PBE predicts that Br2FNa (space group #123) (at 1.5 GPa) has a calculated smallest direct gap of 0.604 eV.
PBE gives Cs2SrZnBr6 (space group I4/m) a theoretical density of 4.085 g/cm^3, an average nearest-neighbor distance ⟨d_NN⟩ of 2.930 angstrom, a cell parameter a of 7.987 angstrom, a lattice parameter c of 11.45 angstrom and a mean Sr-site bond distance (CN = 6) of 3.031 angstrom.
PBEsol gives ScOF (space group R-3m) (remark: without LO-TO splitting) a maximum zone-center phonon frequency (no LO-TO splitting) of 527 cm⁻¹.
PBE predicts that CoFeNi2 (space group #99) (+2% strain applied along the [001] axis) has an average strain perpendicular to the loading direction of -0.662 %.
LAK gives Ge2O6SnZr (space group #160) (+1% (10-10) biaxial strain) an energy relative to the unstrained structure of 1.326 meV/atom and an average in-plane normal stress (+ tensile, − compressive) of 1.776 GPa.
PBEsol gives Ge7Sn (space group P3m1) a volume per atom of 24.3 Å³ per atom.
PET-OMAD-S (machine-learned potential) predicts that TiV4Si3 (space group I4/mcm) has a ΔE_f of -0.63 eV per atom.
PBE+U predicts that Cs3FeO3 (space group #14) has a highest spin moment of any atom of 4.130 μ_B.
LAK gives Co2NiSi2V (space group #11) (-1% strain applied along the [001] axis) a near-Fermi-level density of states (DOS, window half-width ≈ 0.4 eV) of 0.752 states/eV per atom.
PBE predicts that α-quartz germanium(IV) oxide (space group #154) (+0.75% (11-20) biaxial strain) has an energy relative to the unstrained structure of 0.361 meV/atom and an average in-plane normal stress (+ tensile, − compressive) of 0.634 GPa.
r²SCAN gives TiInP2 (space group P4/mmm) (on the lattice of ScInP2) a near-Fermi-level density of states (DOS, window half-width ≈ 0.2 eV) of 0.557 states/eV per atom, a Fermi-surface average of v_F of 4.232 10⁵ m/s, an electron spin polarization in an energy window around E_F of 72.21 % and a highest spin moment of any atom of 0.642 μ_B.
SevenNet-0 (machine-learned potential) predicts that O6SiSnZn2 (space group #14) has a ΔE_f of -1.76 eV per atom.
HSE06 predicts that Al2As5In4Sb (space group #8) (+1% (100) biaxial strain) has a calculated smallest direct gap of 0.860 eV.
HSE06@PBE gives Ga2Al2SbAs3 (space group R3m) a calculated smallest direct gap of 1.024 eV.
PBE+D3(BJ) gives As2In4PSb (space group #25) (-2.4% (001) biaxial strain) a calculated VBM–CBM gap of 0.00 eV.
PET-OMat-S (machine-learned potential) gives breithauptite (nickel monoantimonide) a volume per atom of 17.5 Å³ per atom. Measurements on it find a volume of 17.22 Å³/atom (diffraction).